First-principles data

* La2NiO4 (lanthanum nickel oxide) [I4/mmm]: LDA (remark: doubtful: it includes the strain energy of another functional's geometry) E_f -2.98 eV/atom
* Ca3FeNb2O9 (calcium iron niobium oxide) [P-3m1]: PBEsol+SOC DOS near EF (about ±0.4 eV) 0.163 states/eV per atom, maximum atom-resolved spin moment 3.665 μ_B, max. abs. orbital moment on a single atom 0.056 μ_B
* Zr3Ta5Si8 (zirconium tantalum silicide) [Pm]: PET-MAD-S 1.6 (machine-learned potential) incompressibility 177 GPa
* BaPbRuGe2 (barium lead ruthenium germanide) [I4mm]: SevenNet-l3i5 (machine-learned potential) lowest zone-center optical phonon frequency (negative if imaginary) 37.69 cm⁻¹
* rhombohedral CrCl3: LDA maximum atom-resolved spin moment 2.878 μ_B [observed: ordered moment 2.86 μB (for Cr, at 5.5 K, by neutron diffraction, on a single crystal)]
* CuInSnSe4 [Imma]: WC mean atomic volume 23.8 Å^3/atom
* intermetallic Mn3CoNi4 [I4/mmm], with the lattice vectors of Mn3PtNi4: GGA-PBEsol DOS near EF (about ±0.2 eV) 1.451 states/eV per atom, spin polarisation near the Fermi level 27.85 %, maximum atom-resolved spin moment 2.813 μ_B
* rhombohedral Sb, [11-20]–[0001] shear strain: +1.5%: HSE06+D3(BJ) strain energy Es 0.854 meV/atom, tangential stress 0.790 GPa
* intermetallic TaMo3 [Immm]: GGA-PBEsol DOS near EF (about ±0.2 eV) 0.463 states/eV per atom, Fermi-surface average of vF 7.596 10⁵ m/s
* LiScTaCoCu2Al3 [Pm], +1.6% (001) biaxial strain, out-of-plane dimension fixed: r2SCAN+SOC DOS near EF (about ±0.2 eV) 0.665 states/eV per atom
* Cr2BiTe6 (chromium bismuth telluride) [P-31m]: GGA-PBEsol (remark: doubtful) MAE (positive for easy axis) -0.208 meV/atom, magneto-crystalline anisotropy energy (MAE) per volume (positive values favour an easy axis) -1.220 MJ/m³, M_orb for the most magnetic atomic species 0.024 μ_B
* HfTi3Ge4 [Pmmm], +2.25% shear strain between [100] and [010]: LDA DOS near EF (about ±0.2 eV) 0.547 states/eV per atom, strain energy Es 0.902 meV/atom, tangential stress 0.805 GPa
* SrGeSe2 [Pmc21], on the lattice of SrSnSe2: r²SCAN (remark: doubtful) hole eff. mass (directional harmonic avg.) 0.517 m_e
* Ni3Cu [Pmm2]: r²SCAN E_f 0.07 eV/atom
* AgCu2Br4 (silver copper bromide) [P-42m], 1 GPa: GGA-PBEsol mean atomic volume 24.9 Å^3/atom
* Ti5Co4Pt [P4/mmm]: EAM (force field) (remark: doubtful: it relaxed to a cell whose proportions differ from the given one's by over 8%) shear modulus (VRH average) 40.71 GPa, Hill-averaged Young's modulus 111.6 GPa, C11 186.5 GPa, C12 99.88 GPa, C13 141.2 GPa, C33 162.6 GPa